## delta-AuSn (space group P63/mmc)
r²SCAN results
rigidity modulus: 24 GPa
elastic modulus (E): 65 GPa
observed: Young's modulus 87 GPa (nanoindentation)

## SmCuIn2 (space group I4/mmm), (112) surface
r²SCAN results
specific surface energy: 1.06 J m-2

## orthorhombic B4 C4 Ta7(001) slab (space group Immm, #71)
r²SCAN results
E_vac − EF: 3.08 eV

## monoclinic C4 Ta2 Ti3(31-2) slab (space group C2/m, #12)
r²SCAN results
specific surface energy: 2.07 J m-2

## beta-Na2S2 (space group P63/mmc)
r2SCAN+rVV10 results
magnetic moment: 0.00 μB per atom

## rhombohedral As1 Sn1 Te3 (space group R3m, #160)
GGA-PBEsol results
electron-phonon resistivity at room temperature along the direction of highest conductivity: 39.45 micro-ohm cm
ratio of the largest to the smallest principal resistivity: 1.07
electron-phonon resistivity at 77 K in the Ziman approximation: 8.97 micro-ohm cm
phonon-limited temperature coefficient of resistivity α (300 K): 0.342 % per K
τ_Drude(300 K): 5.5 fs
plasma frequency (PBEsol): 4.64 eV

## cubic ordered GaAs0.25P0.75 (space group P-43m, #215)
a fit to the RPA's screening (on r2SCAN's bands) results
screening wave vector: 1.23 Å⁻¹

## orthorhombic Bi1 In1 Mg2 N4 (space group Pmn21, #31), temperature: 300, grain: 20, mass of: Bi, mass: 121.8
Boltzmann equation in the hybrid HSE06, with Bi's mass set to 121.8 results
average lattice thermal conductivity at room temperature from the Boltzmann transport equation (HSE06, mass of one element changed): 50.49 W/m-K
largest principal value of the HSE06 BTE lattice thermal conductivity tensor at room temperature after mass substitution on one element: 68.04 W/m-K
smallest principal value of the HSE06 BTE lattice thermal conductivity tensor at room temperature with the mass of one element artificially altered: 37.73 W/m-K
phonon thermal conductivity anisotropy (highest/lowest direction) at room temperature from the Boltzmann equation in HSE06, with mass substitution on one element: 1.80
average isotopically pure lattice thermal conductivity at room temperature (BTE, HSE06, atomic mass of one element changed): 51.47 W/m-K
average phonon linewidth-to-frequency ratio at room temperature from the HSE06 Boltzmann transport equation with the mass of one element altered: 0.44 %

## hexagonal Be1 Ni3 Sc2 (space group P63/mmc, #194)
r²SCAN results
rigidity modulus: 65 GPa
elastic modulus (E): 170 GPa

## stannite-type Cu2CdSiTe4
ensemble Monte Carlo (on r2SCAN's valleys corrected by HSE06) results
relative decrease in electron velocity between the peak-velocity field and twice that field: 19 %
peak electron drift velocity: 0.81 10⁷ cm/s
electric field to reach 90% of the maximum electron drift velocity: 11 kV/cm
MC-simulated electron mobility μn along the applied field: 1000 cm²/Vs
mean electron energy ⟨E⟩ (F = 20 kV/cm): 0.164 eV
electron v_avg from x = 0 to 50 nm under an applied field of 20 kV/cm: 0.99 10⁷ cm/s

## Ti4TaAl3 (space group P4/mmm)
r²SCAN results
atomic volume: 16.4 Å3/atom

## cubic ordered Hf0.75Zr0.25N (space group Pm-3m, #221)
r²SCAN results
charge-current spin polarization Pj (majority spin positive): 0.00 %
lowest Drude plasma frequency in any crystal direction: 9.03 eV
largest principal value of the plasma frequency tensor: 9.03 eV
bulk resistivity times mean free path, ρ0λ: 6.8 10⁻¹⁶ Ω m²
ρ0λ along the optimal transport axis: 6.8 10⁻¹⁶ Ω m²
(ρλ)_max (worst axis): 6.8 10⁻¹⁶ Ω m²

## tetragonal Cd2 In1 Na1 Te4 (space group I-42m, #121)
HSE results
ΔEf: -0.65 eV/atom

## half-Heusler MgNiSb (space group F-43m)
r2SCAN+rVV10 results
crystallographic density Dx: 6.26 g/cc
ΔE vs. competing phases: -49 meV atom⁻¹
cohesive energy Ec: 3.61 eV/atom
N(EF): 0.47 per eV per atom

## cubic Dy2 O7 Sn2 (space group Fd-3m, #227)
HSE results
crystallographic density Dx: 8.03 g/cc
ΔE vs. competing phases: -63 meV atom⁻¹

## hexagonal Be1 Dy1 Fe4 (space group P6/mmm, #191)
r²SCAN results
bulk modulus K: 119 GPa

## orthorhombic Ba2 Mn1 O5 Ti1 (space group Ima2, #46)
r2SCAN+U results
remark: without LO-TO splitting
maximum zone-center phonon frequency (no LO-TO splitting): 738 cm-1

## chalcopyrite CuGaTe2 (space group I-42d)
r²SCAN results
atomic volume: 27.3 Å3/atom

## rhombohedral F3 Mo1(01-12) slab (space group R-3c, #167)
r²SCAN results
VBM depth below vacuum: 5.92 eV

## tetragonal tungsten bronze NaBa2Nb5O15 (space group P4bm, #100)
r²SCAN results
magnetic moment: 0.00 μB per atom

## Ca2Sn3O8 (space group C2/m)
r²SCAN results
calculated EP at the smallest direct gap: 0.00 eV

## tetragonal Cr3 Ga2 Mn1 (space group P4mm, #99), without spin polarization
r²SCAN results
rigidity modulus: 116 GPa
elastic modulus (E): 295 GPa

## monoclinic Ag1 Cs1 Te3 (space group C2/c, #15)
r2SCAN+rVV10 results
rigidity modulus: 7 GPa
elastic modulus (E): 18 GPa

## orthorhombic Al1 Ga1 In1 Sb3 (space group Imm2, #44)
HSE results
calculated electronic band gap: 0.95 eV